Calculated properties

compound	space group	case	method	remark	result	experimental value
C4Cl6	R-3m	at a pressure of 4.5 GPa	DFT-LDA	doubtful	electron effective mass m* 1.07 m_e	-
Nb10Pb7	P-31m	biaxial ε∥ = -2.4%, (0001) plane	AM05	-	calculated bandgap 0.00 eV	-
beta-Ge3N4	P63/m	-	HSE06 hybrid DFT	doubtful: two programs disagree under PBEsol	directional harmonic mean hole mass ⟨1/mh*⟩⁻¹ 6.241 m_e	-
AgCoCu4Sn2	Pmm2	biaxial ε∥ = -2%, (010) plane	optPBE-vdW	-	average volume per atom 15.2 Å³/atom	-
NaScTe2	R-3m	-	GGA-PBEsol	-	average volume per atom 28.0 Å³/atom	-
Ge2O5Zn	P-1	-	MACE-MPA-0+D3(BJ) (machine-learned potential)	-	average volume per atom 10.7 Å³/atom	-
In3GaTeSe2S	P2/m	+1.5% shear strain between [100] and [010]	MACE-MPA-0+D3(BJ) (machine-learned potential)	-	energy relative to the unstrained structure 0.391 meV/atom; shearing stress 0.290 GPa	-
GdYO4	Cm	-	GGA-PBEsol	doubtful	electron effective mass m* 2.57 m_e	-
In2Al5Sb6As	R3m	-	PBE0-1/3	-	onset of the high-absorption region (α ≥ 10/μm) 3.418 eV; optical reflectance for 589 nm light 26.79 %; index of refraction n for 589 nm light 3.145; extinction coefficient k at 589 nm 0.053; index of refraction n for 193 nm light 1.897; extinction coefficient k at 193 nm 3.123	-
Al6CrTa	P4/mmm	-	GGA-PBEsol	without LO-TO splitting	maximum zone-center phonon frequency (no LO-TO splitting) 377 1/cm	-
As2Ca4ClI	R3m	R3m configuration, 20% heteroatomic pairs	r2SCAN meta-GGA	-	mass per unit volume 3.314 g/cm^3; average nearest-neighbor distance 2.955 Å	-
AgAl3Mn2	P4/mmm	under uniaxial strain of -1.5% in the [001] direction	GGA-PBEsol	-	magnetization M 0.67 Bohr magnetons per atom	-
Fe15Pt	Pm-3m	under uniaxial strain of -1% in the [001] direction	GGA-PBEsol	-	mass per unit volume 9.499 g/cm^3; average nearest-neighbor distance 2.419 Å; smallest first-neighbour distance of platinum 2.505 Å; maximum first-shell Pt–neighbour separation r_max 2.839 Å; mean transverse strain ε_trans 0.354 %	-
Al2C2CrZr3	P3m1	-	HSE06 hybrid DFT	-	magnetization M 0.28 Bohr magnetons per atom	-
InO7ScSi2	Imma	-	GGA-PBEsol	-	average volume per atom 9.4 Å³/atom	-
NiPdSe4Sr2	C2/m	-	r2SCAN meta-GGA	-	average volume per atom 25.4 Å³/atom	-
CaCo2MgSi2	P-3m1	at a pressure of 6 GPa	PET-OMat-S (machine-learned potential)	-	average volume per atom 15.2 Å³/atom	-
HgTl4P4Te	R3m	-	HSE06 hybrid DFT	-	calculated bandgap 0.00 eV	-
AsCuSr	P63/mmc	-	r2SCAN+rVV10	doubtful: the gap is so narrow that the bands may be crossed or inverted	calculated direct band gap 0.561 eV	-
AuHgSc	P-62m	-	HISS	-	incompressibility 104 GPa	-
AuCu7	P-6m2	-	SevenNet-l3i5 (machine-learned potential)	-	arithmetic mean of the Voigt and Reuss shear moduli 31.98 GPa; Young's modulus (Voigt–Reuss–Hill average) 89.76 GPa; elastic modulus C11 196.4 GPa; elastic modulus C12 147.6 GPa; elastic modulus C13 120.5 GPa; elastic modulus C33 225.2 GPa	-
Br6Rb2U	Fm-3m	-	rVV10+U	-	max. atomic spin moment ms 2.007 μB	-
Co4MoRu	F-43m	-	DFT-LDA	doubtful	ΔHf -0.01 eV per atom	-
Ga2HgNiSr	P4/mmm	-	r2SCAN meta-GGA	-	mass per unit volume 7.451 g/cm^3; average nearest-neighbor distance 2.550 Å; unit-cell edge length a 4.631 Å; unit-cell parameter c 5.054 Å; mean bond length between the Ni site and its 6 nearest neighbours 2.386 Å	-
FeAlSn	I4mm	on the lattice of FeAlGe	r2SCAN meta-GGA	-	magnetization M 0.33 Bohr magnetons per atom	-
CdGeO4Tl2	I-4	-	DFT-LDA	doubtful	electron effective mass m* 0.75 m_e	-
C12H9NOS2	P21/c	-	HISS	-	calculated bandgap 3.95 eV	-
AcCuO6Te	P312	-	SevenNet-l3i5 (machine-learned potential)	-	ΔHf -1.62 eV per atom	-
GePb5Sn6	P3m1	-	SCAN	-	DOS within ~0.4 eV of EF 0.245 states/eV per atom	-
Mn6S4SeTe	Cm	under uniaxial strain of +1.5% in the [001] direction	SOGGA	not the ground state	magnetization M 2.48 Bohr magnetons per atom	-
BaAgSb	P-6m2	-	PET-MAD-S 1.6 (machine-learned potential)	-	average volume per atom 31.9 Å³/atom	BaAgSb (P63/mmc): volume = 30.99 Å³/atom (diffraction)
Hf2Ir2Zn	P4/mbm	-	SCAN	-	calculated bandgap 0.00 eV	-